DFT results

rVV10 run on BaPbS2 [R-3m] (remark: doubtful) finished: harmonic mean of the directional hole effective masses = 0.367 m_0
r2SCAN+D3(BJ) run on HfPtSe3Te [Pm, No. 6], sheet, 2-layer-thick film finished: cleaving energy = 0.43 J m-2
PBEsol run on ordered Mg0.25Zn0.75O [Amm2, No. 38], (0 1 0) face, 3.9 Å thick film finished: calculated bandgap energy = 0.00 eV; vs measured: Mg0.25Zn0.75O (alloy, wurtzite, P63mc): band gap 3.8 eV (film, 300 K, optical absorption)
PBEsol run on Cd3Hg3Se2STe3 [Cm] finished: calculated bandgap energy = 0.00 eV